Computed values

Formula & Symmetry & Case & Theory & Remark & Top optical phonon [cm⁻¹] & experiment \\
\hline
HfPtS$_{4}$ & P$\bar{3}$m1 & +2% (0001) biaxial strain, out-of-plane dimension fixed & r2SCAN+D3(BJ) & without LO-TO splitting & 331 & - \\
Heusler TaCo$_{2}$Al & - & -2.25% (001) biaxial strain & EAM (force field) & without LO-TO splitting & 281 & - \\
ZrCuSi$_{2}$ & P4/nmm & - & HSE06 hybrid DFT & without LO-TO splitting & 357 & - \\
Ga4C2SSe & I-4 & - & DFT (PBEsol) & doubtful: two programs disagree under PBEsol; without LO-TO splitting & 691 & - \\
Mg$_{2}$LaZn$_{2}$ & I4/mmm & - & DFT-LDA & without LO-TO splitting & 274 & - \\
InGaNBi & Pmn2$_{1}$ & cell parameters taken from InGaNSb & r2SCAN meta-GGA & without LO-TO splitting & 563 & - \\
InGa$_{3}$Te$_{3}$S & P3m1 & +2% (0001) biaxial strain & r2SCAN+D3(BJ) & without LO-TO splitting & 285 & - \\
GeSi7 & Amm2 & - & DFT (PBEsol) & without LO-TO splitting & 500 & - \\
orthorhombic indium vanadate & - & +1.5% [010]/[001] shear strain & PET-OMat-S (machine-learned potential) & without LO-TO splitting & 896 & unstrained InVO4 (Cmcm): highest zone-centre phonon 918 cm⁻¹ (Raman) \\
Sc$_{3}$PtIn$_{2}$ & P4/mmm & - & HISS & without LO-TO splitting & 256 & - \\
Hf$_{3}$Al$_{2}$B$_{4}$ & R32 & ε_[1$\bar{1}$00] = +0.8%, uniaxial & r2SCAN meta-GGA & without LO-TO splitting & 738 & - \\
ordered Sr$_{0.5}$Ca$_{0.5}$In$_2$O$_4$ & F$\bar{4}$3m & - & DFT (PBEsol) & without LO-TO splitting & 596 & - \\
AgAl4 & R-3m & - & HSE06 hybrid DFT & without LO-TO splitting & 319 & - \\
W$_{2}$Co$_{3}$Al & Cmmm & -2.4% (001) biaxial strain & EAM (force field) & doubtful: it relaxed to a cell whose proportions differ from the given one's by over 8%; without LO-TO splitting & 319 & - \\
L12 Ni$_{3}$Ge & - & -3% (111) biaxial strain & DFT-LDA & without LO-TO splitting & 363 & - \\
NbTi$_{5}$C$_{6}$ & P$\bar{3}$m1 & - & r2SCAN meta-GGA & without LO-TO splitting & 734 & - \\